{"compound": "wurtzite AlN", "method": "RPBE", "polycrystalline shear modulus G [GPa]": 118, "Young's modulus of a randomly oriented polycrystal [GPa]": 293, "Poisson's ratio (polycrystalline average)": 0.237, "elastic stiffness coefficient c11 [GPa]": 362, "elastic stiffness coefficient c12 [GPa]": 120, "elastic stiffness coefficient c13 [GPa]": 91.9, "expt.": "shear modulus 130 GPa, Young's modulus 308 GPa (hexagonal, ceramic), Poisson's ratio 0.25 (hexagonal, ceramic), C11 410 GPa, C12 149 GPa (wurtzite, 298 K), C13 99 GPa"}
{"compound": "orthorhombic ZnSb", "method": "HSEsol", "polycrystalline shear modulus G [GPa]": 36.7, "Young's modulus of a randomly oriented polycrystal [GPa]": 91.4, "Poisson's ratio (polycrystalline average)": 0.244, "elastic stiffness coefficient c11 [GPa]": 108, "elastic stiffness coefficient c12 [GPa]": 35.1, "elastic stiffness coefficient c13 [GPa]": 34.7, "expt.": "shear modulus 30.6 GPa (polycrystal, 295 K, from ultrasonic speeds and density), Young's modulus 80.6 GPa (single crystal, 300 K, Hill average of ultrasonic elastic constants), Poisson's ratio 0.253 (single crystal, 300 K, Hill average of ultrasonic elastic constants)"}
{"compound": "Li2B4O7", "space_group": "I41cd", "method": "LDA", "polycrystalline shear modulus G [GPa]": 45.2, "Young's modulus of a randomly oriented polycrystal [GPa]": 99.2, "Poisson's ratio (polycrystalline average)": 0.0965, "elastic stiffness coefficient c11 [GPa]": 132, "elastic stiffness coefficient c12 [GPa]": -6.4, "elastic stiffness coefficient c13 [GPa]": 24.2, "expt.": "C11 130.9 GPa (tetragonal), C12 0.5 GPa (single crystal), C13 30 GPa (single crystal)"}
{"compound": "Bi12TiO20", "space_group": "I23", "method": "LDA", "polycrystalline shear modulus G [GPa]": 36.6, "Young's modulus of a randomly oriented polycrystal [GPa]": 93.3, "Poisson's ratio (polycrystalline average)": 0.274, "elastic stiffness coefficient c11 [GPa]": 140, "elastic stiffness coefficient c12 [GPa]": 32.9, "elastic stiffness coefficient c13 [GPa]": 32.9, "expt.": "C11 112 GPa (295 K, piezoelectric resonance), C12 28 GPa (295 K)"}
{"compound": "YbAgGe", "space_group": "P-62m", "method": "LDA", "polycrystalline shear modulus G [GPa]": 40.5, "Young's modulus of a randomly oriented polycrystal [GPa]": 106, "Poisson's ratio (polycrystalline average)": 0.305, "elastic stiffness coefficient c11 [GPa]": 134, "elastic stiffness coefficient c12 [GPa]": 57.9, "elastic stiffness coefficient c13 [GPa]": 77.2, "expt.": "C11 61.8 GPa (ZrNiAl type, single crystal, 4.2 K, ultrasonic phase comparison)"}
{"compound": "Cr2GeC MAX phase", "space_group": "P63/mmc", "method": "vdW-DF2", "polycrystalline shear modulus G [GPa]": 66.4, "Young's modulus of a randomly oriented polycrystal [GPa]": 172, "Poisson's ratio (polycrystalline average)": 0.294, "elastic stiffness coefficient c11 [GPa]": 217, "elastic stiffness coefficient c12 [GPa]": 106, "elastic stiffness coefficient c13 [GPa]": 88.9, "expt.": "shear modulus 80 GPa (211 MAX phase), Young's modulus 245 GPa, Poisson's ratio 0.29 (ultrasound)"}
{"compound": "zinc-blende ZnSe", "space_group": "F-43m", "method": "PBE+D3", "polycrystalline shear modulus G [GPa]": 27.5, "Young's modulus of a randomly oriented polycrystal [GPa]": 72.1, "Poisson's ratio (polycrystalline average)": 0.310, "elastic stiffness coefficient c11 [GPa]": 85.5, "elastic stiffness coefficient c12 [GPa]": 52.0, "elastic stiffness coefficient c13 [GPa]": 52.0, "expt.": "shear modulus 29.1 GPa, Young's modulus 67.2 GPa (cubic), Poisson's ratio 0.28 (polycrystal, CVD), C11 81 GPa (cubic, 293 K), C12 48.81 GPa (cubic, single crystal, 298 K, constant E)"}
{"compound": "Ta4AlC3", "space_group": "P63/mmc", "method": "rVV10", "polycrystalline shear modulus G [GPa]": 141, "Young's modulus of a randomly oriented polycrystal [GPa]": 352, "Poisson's ratio (polycrystalline average)": 0.249, "elastic stiffness coefficient c11 [GPa]": 440, "elastic stiffness coefficient c12 [GPa]": 132, "elastic stiffness coefficient c13 [GPa]": 138, "expt.": "shear modulus 132 GPa (β, 413 MAX phase), Young's modulus 324 GPa, Poisson's ratio 0.23 (β)"}
{"compound": "rock salt EuSe", "method": "vdW-DF3-opt2", "polycrystalline shear modulus G [GPa]": 35.0, "Young's modulus of a randomly oriented polycrystal [GPa]": 85.0, "Poisson's ratio (polycrystalline average)": 0.214, "elastic stiffness coefficient c11 [GPa]": 135, "elastic stiffness coefficient c12 [GPa]": 6.7, "elastic stiffness coefficient c13 [GPa]": 6.7, "expt.": "C11 116 GPa (cubic, 77 K), C12 12 GPa (cubic, 77 K)"}
{"compound": "zinc blende AlSb", "method": "BEEF-vdW", "polycrystalline shear modulus G [GPa]": 29.1, "Young's modulus of a randomly oriented polycrystal [GPa]": 72.5, "Poisson's ratio (polycrystalline average)": 0.247, "elastic stiffness coefficient c11 [GPa]": 75.2, "elastic stiffness coefficient c12 [GPa]": 34.0, "elastic stiffness coefficient c13 [GPa]": 34.0, "expt.": "shear modulus 31.1 GPa (zincblende, isotropic polycrystal average), Young's modulus 79.4 GPa (zincblende, isotropic polycrystal average), Poisson's ratio 0.33 (zincblende), C11 89.39 GPa (sphalerite, 300 K, ultrasonic wave propagation), C12 43.4 GPa (cubic)"}
{"compound": "Cs2W3O9(TeO3)", "space_group": "P63", "method": "revTPSS", "polycrystalline shear modulus G [GPa]": 25.1, "Young's modulus of a randomly oriented polycrystal [GPa]": 64.1, "Poisson's ratio (polycrystalline average)": 0.278, "elastic stiffness coefficient c11 [GPa]": 148, "elastic stiffness coefficient c12 [GPa]": 57.2, "elastic stiffness coefficient c13 [GPa]": 23.6}
{"compound": "Ti2CS", "space_group": "P63/mmc", "method": "RPBE", "polycrystalline shear modulus G [GPa]": 126, "Young's modulus of a randomly oriented polycrystal [GPa]": 303, "Poisson's ratio (polycrystalline average)": 0.200, "elastic stiffness coefficient c11 [GPa]": 315, "elastic stiffness coefficient c12 [GPa]": 89.8, "elastic stiffness coefficient c13 [GPa]": 92.2, "expt.": "shear modulus 125 GPa (211 MAX phase), Young's modulus 290 GPa (211 MAX phase), Poisson's ratio 0.16 (211 MAX phase)"}
{"compound": "TiOCl", "space_group": "Pmmn", "method": "optB88-vdW", "polycrystalline shear modulus G [GPa]": 31.3, "Young's modulus of a randomly oriented polycrystal [GPa]": 75.4, "Poisson's ratio (polycrystalline average)": 0.204, "elastic stiffness coefficient c11 [GPa]": 151, "elastic stiffness coefficient c12 [GPa]": 7.0, "elastic stiffness coefficient c13 [GPa]": 18.0}
{"compound": "ceria (CeO2)", "space_group": "Fm-3m", "method": "rev-vdW-DF2", "polycrystalline shear modulus G [GPa]": 76.0, "Young's modulus of a randomly oriented polycrystal [GPa]": 200, "Poisson's ratio (polycrystalline average)": 0.316, "elastic stiffness coefficient c11 [GPa]": 339, "elastic stiffness coefficient c12 [GPa]": 102, "elastic stiffness coefficient c13 [GPa]": 102, "expt.": "shear modulus 82.7 GPa (cubic fluorite, ceramic, ultrasonic shear sound speed and XRD density), Young's modulus 200 GPa (ceramic, 297 K), Poisson's ratio 0.311 (cubic), C11 403 GPa (fluorite, single crystal, 298 K), C12 105 GPa (fluorite, single crystal, 298 K)"}
{"compound": "orthorhombic EuMnO3", "method": "r²SCAN+U", "polycrystalline shear modulus G [GPa]": 77.8, "Young's modulus of a randomly oriented polycrystal [GPa]": 204, "Poisson's ratio (polycrystalline average)": 0.308, "elastic stiffness coefficient c11 [GPa]": 238, "elastic stiffness coefficient c12 [GPa]": 131, "elastic stiffness coefficient c13 [GPa]": 119}
{"compound": "ScF3", "space_group": "Pm-3m", "method": "vdW-DF-cx", "polycrystalline shear modulus G [GPa]": 42.2, "Young's modulus of a randomly oriented polycrystal [GPa]": 110, "Poisson's ratio (polycrystalline average)": 0.303, "elastic stiffness coefficient c11 [GPa]": 244, "elastic stiffness coefficient c12 [GPa]": 17.9, "elastic stiffness coefficient c13 [GPa]": 17.9}